formula	symmetry	system	method	remark	result	experiment
Si2CGe	P3m1	-	DFT-PBEsol	-	cell volume per atom 15 A^3/atom	-
ordered SnS1.5Se0.5	Cm	atomically thin sheet, 3 layers	r²SCAN+D3(BJ)-ATM	doubtful	electron affinity (EA) 5.1 eV	-
Ta2VC3(010) surface	Immm	4.4 Å film	DFT-PBEsol	-	work function Φ 3.6 eV	-
NbMoS2Se2	P-6m2	As substitutional on Se, 1 in 8	GFN1-xTB (tight binding)	-	near-Fermi-level density of states (DOS, window half-width ≈ 0.4 eV) 0.618 states/eV per atom	-
CrB-type CaSi(001) surface	-	15.6 Å film	DFT-PBE	-	near-Fermi-level density of states (DOS, window half-width ≈ 0.2 eV) 0.268 states/eV per atom	-
TaSn2S3Se3	-	sheet	DFT-r2SCAN	-	near-Fermi-level density of states (DOS, window half-width ≈ 0.4 eV) 0.220 states/eV per atom	-
PtAl2	-	(110)-oriented slab, about 8 Å thick	DFT-r2SCAN	-	calculated bandgap 0.0 eV	-
MgO	-	(001)-oriented slab, about 8 Å thick, with Ni for the outermost Mg	r²SCAN+rVV10	-	magnetization M 0.5 μB per atom	-
ordered Ga0.5Al0.5Sb(11-20) surface	R3m	6.6 Å film	DFT-r2SCAN	-	valence band maximum below the vacuum level 5.0 eV	-
WSeS	C2/m	neutral vacancy on the W sublattice (site 1 of 2), 24-atom cell	PBE+D3(BJ)	-	mean outward NN displacement Δr around the defect 0.000 Å; largest displacement magnitude among host-lattice atoms 0.478 Å	-
HfO2	P4_2/nmc	-	HSE06@PBE	-	calculated smallest valence-to-conduction band gap at the same k-point 6.482 eV	HfO2 (phase not stated): smallest direct gap 5.9 eV
ZrTiO4	P2/c	(001) surface, 7.7 Å film	DFT-PBE	-	electron affinity (EA) 3.8 eV	-
MnSn2	I4/mcm	-	DFT-r2SCAN	-	magnetization M 0.8 μB per atom	-
HfSnTeS3	Pm	-	LAK	-	near-Fermi-level density of states (DOS, window half-width ≈ 0.4 eV) 0.158 states/eV per atom	-
Nb2CSn MAX phase	P63/mmc	neutral C interstitial, 32-atom cell, from the pure elements	DFT-PBE	doubtful: it includes the strain energy of another functional's geometry	defect formation energy 3.2 eV	-
B2 HfCo	Pm-3m	(110) surface, 8.8 Å film	DFT-PBEsol	doubtful	near-Fermi-level density of states (DOS, window half-width ≈ 0.2 eV) 0.677 states/eV per atom; largest local magnetic moment (spin contribution) 0.000 μB	-
MgZn3S3Se(010) surface	Cm	3.9 Å film	TPSS	-	electron affinity (EA) 2.9 eV	-
GaN(10-10) surface	-	11.0 Å film	DFT-PBE	-	valence band maximum below the vacuum level 5.7 eV	GaN (P63mc): ionisation energy 7.5 eV (p-type; sum of electron affinity and band gap)
CsCl-type CoTi	-	-	DFT-r2SCAN	-	magnetization M 0.4 μB per atom	-
In2AlGaP3As	Cm	-	DFT-PBE	-	transverse acoustic velocity v_T in polycrystalline form 2.946 km/s; elastic Debye temperature θ_D 337.2 K	-
SrTiO3	Cm	vanadium substitutional on Ti, under +0.75% of biaxial strain in the (11-20) plane, 16.7% V	SCAN	-	calculated largest eigenvalue gap in the neighborhood of the Fermi level 1.069 eV; calculated E_LUMO − E_HOMO 0.723 eV	undoped SrTiO3 (Pm-3m): band gap 3.2 eV (powder, photoelectrochemical photocurrent spectrum)
YAlO3(11-20) surface	R-3c	10.6 Å film	HSE06@PBE	-	valence band maximum below the vacuum level 7.7 eV	-
Sb2TeSe2	-	atomically thin sheet	PBE+D3	doubtful: the cell and its end members may not have kept one structure	mixing enthalpy ΔH_mix with respect to Sb2Se3 and Sb2Te3 in the same 2D structure -0.703 meV per atom	-
Cs2PtI6	Fm-3m	Al substituting for Pt, 1 in 4	DFT-r2SCAN	-	substitutional energy -1.3 eV	-
Ag3ClBr2	P-3m1	Hg substitutional on Ag (next to 3 Br and 3 Cl), 1 in 12	revPBE+D3(BJ)	doubtful: it includes the strain energy of another functional's geometry	substitutional energy 0.5 eV	-
In4Al2Ga2S3Se5	Pm	-	DFT (LDA)	-	conduction-band effective mass 0.12 mₑ	-
güggenite (MgCu2O3)	-	(100) face, 4.1 Å film	DFT-PBE	doubtful	magnetization M 0.3 μB per atom	-
NbSe2	P6_3/mmc	atomically thin sheet, 2 layers	PBE+D3(BJ)	-	energy of cleavage 0.6 J/m^2	-
ordered Mg0.25Zn0.75O	P3m1	-	PBE0	-	calculated largest eigenvalue gap in the neighborhood of the Fermi level 3.754 eV; calculated E_LUMO − E_HOMO 3.754 eV	Mg0.25Zn0.75O (alloy, wurtzite, P63mc): band gap 3.8 eV (film, 300 K, optical absorption)
Ti2IrNiSi2	Pmn21	(100) surface, 3.7 Å film	DFT-r2SCAN	-	specific surface energy 2.5 J/m^2	-
AgHf2Sb3	P-4m2	Nb substitutional on Hf, 1 in 8	DFT-PBEsol	-	length of lattice vector a 3.935 Å; length of lattice vector c 8.463 Å; average distance from the impurity site to the 9 nearest atoms 2.922 Å; ΔV_atom/V_atom -1.044 %	-
Ti2CO2(100) surface	I-4m2	8.2 Å film	DFT-PBEsol	-	electron affinity (EA) 4.0 eV	-